Simulation summary

Formula  Space group  Case  Method  Remark  Largest single-site spin moment (m_max) [Bohr magnetons]  lab value
CrVO4-type PVO4  Cmcm  -  HSEsol  not the ground state  1.535  ordered moment = 0.8 μB (for V, at 2 K, by neutron diffraction, on a powder)
tetragonal ScCuCr2S4  P4/mmm  -  PBE  -  0.947  -
cubic K3MoF6 (potassium hexafluoromolybdate(III))  Fm-3m  under 5 GPa  PBEsol  doubtful  1.573  -
cubic Cd2MnSiO6  Fm-3m  -  LDA  not the ground state  2.462  -